{"compound": "Li7N2F", "space_group": "R3m", "method": "DFT-HSE06", "E_form [eV/atom]": -0.8}
{"compound": "W2I3Br3", "space_group": "P-62m", "method": "r²SCAN+U+rVV10", "calculated density [g/cm³]": 5.97}
{"compound": "KNaCdTe2", "space_group": "P-1", "method": "DFT-PBE", "E_form [eV/atom]": -0.8}
{"compound": "AgAlSiS4", "space_group": "Pc", "method": "DFT-HSE06", "theoretical VBM–CBM gap [eV]": 3.9}
{"compound": "Sc(SO4)Br", "space_group": "Pnma", "method": "r²SCAN+rVV10", "E_form [eV/atom]": -2.2}
{"compound": "Y2CdSeS3", "space_group": "R-3m", "method": "r²SCAN+D4", "E_form [eV/atom]": -1.9}
{"compound": "LaGdPdTe3", "space_group": "Cmcm", "method": "DFT-r2SCAN", "calculated density [g/cm³]": 7.52, "E_hull (compound itself excluded from the hull) [meV per atom]": -10, "cohesive energy of the solid [eV/atom]": 4.65}
{"compound": "Ce3Ga2", "space_group": "P42/mnm", "method": "DFT-PBE", "theoretical VBM–CBM gap [eV]": 0.0}
{"compound": "silicon diarsenide (SiAs2)", "space_group": "P-42m", "method": "PET-MAD, harmonic (on a structure that the potential relaxed and DFT didn't)", "frequency of the softest zone-centre optic mode with a machine-learning interatomic potential (negative when imaginary) [1/cm]": 47, "highest zone-centre mode wavenumber from an ML force field neglecting LO/TO splitting [1/cm]": 417, "lowest phonon frequency at cell-doubling wavevectors from a machine-learning potential (negative if imaginary) [1/cm]": 23, "MLIP minimum phonon frequency ω_min (negative if imaginary, otherwise 0) [1/cm]": 0, "maximum phonon frequency (machine-learning potential) [1/cm]": 417, "⟨ω_ph⟩ (ML potential) [1/cm]": 204}
{"compound": "ZrNi2", "space_group": "Fd-3m", "method": "DFT-PBE", "rigidity modulus [GPa]": 73.9, "elastic modulus [GPa]": 193}
{"compound": "Cs2NaFeF6", "space_group": "Fm-3m", "method": "DFT-HSE06", "redshift of the HSE06 gap E_g upon FM alignment of the moments [eV]": 0.01, "HSE06 band gap in the ferromagnetic state [eV]": 5.30}
{"compound": "Nd2O2Se", "space_group": "P-3m1", "method": "DFT-r2SCAN", "volume per atom [Å³/atom]": 20, "lab value": "volume 19.12 Å³/atom (diffraction)"}
{"compound": "Mn2Se2O7", "space_group": "C2", "method": "r²SCAN+U+rVV10", "magnetic moment per atom [μB/atom]": 0.0}
{"compound": "TmPtIn", "space_group": "P-62m", "method": "DFT-PBE", "rigidity modulus [GPa]": 32.9, "elastic modulus [GPa]": 89}
{"compound": "AgCoF8", "space_group": "C2/m", "method": "r²SCAN+U", "magnetic moment per atom [μB/atom]": 0.2}
{"compound": "CaMn2Sb2", "space_group": "P4mm", "method": "DFT-r2SCAN", "magnetic moment per atom [μB/atom]": 0.0}